First-principles data

InGa3N4 (space group P3m1) by PET-OMat-S (machine-learned potential) → formation energy from the elements -0.32 eV atom⁻¹
B2 CuPd (space group Pm-3m), -2% biaxial strain in the (001) plane by GGA-PBEsol → average Fermi velocity 3.623 10⁵ m/s, strain energy Es 2.864 meV per atom, average in-plane stress (tensile positive) -1.372 GPa
MoNb (space group No. 65) by GGA-PBE → volume 16.8 Å3/atom
TiSnPb2O6 (space group No. 123) by BLYP → calculated band gap 1.99 eV
LaAuIn (space group P-62m), on the lattice of LaRhIn by PW91 → DOS within ~0.2 eV of EF 0.436 states/eV per atom
L12 Ga3Sc (space group No. 221) by LAK → volume 17.7 Å3/atom [lab value: volume 17.17 Å³/atom (diffraction)]
Sn3Al (space group P4/mmm) by LDA (remark: doubtful: it relaxed to a cell whose proportions differ from the given one's by over 8%) → calculated band gap 0.00 eV
HfGaAs2F (space group No. 187) by GGA-PBE → formation energy from the elements -0.89 eV atom⁻¹
Ni3IrSi8 (space group No. 123) by GGA-PBE → formation energy from the elements -0.39 eV atom⁻¹
Ga2Mn2Lu2O9 (space group No. 55) by PBE+U → volume 13.0 Å3/atom
AlGaN2 (space group No. 8), uniaxial [010] strain of +1%, laterally clamped by MACE-MPA-0+D3(BJ) (machine-learned potential) → strain energy Es 1.169 meV per atom, uniaxial stress (tension positive) 3.332 GPa
IrNiSi2 (space group Pmn21) by r²SCAN → mass per unit volume 9.602 g cm⁻³, mean NN distance 2.351 Å, lattice parameter along the a axis 3.449 Å, lattice constant b 5.230 Å, c-axis length 5.888 Å, average distance from the Ni site to its 10 nearest neighbors 2.565 Å